Simulation summary

* O2 S3 Sb2 Sr2 (space group No. 12): HSE06 calculated band gap 1.6 eV; vs measured: O2 S3 Sb2 Sr2 (P21/c): band gap = 2.44 eV (powder, diffuse reflectance)
* CsSiCl3 (space group R3m): HSE06 calculated band gap 3.3 eV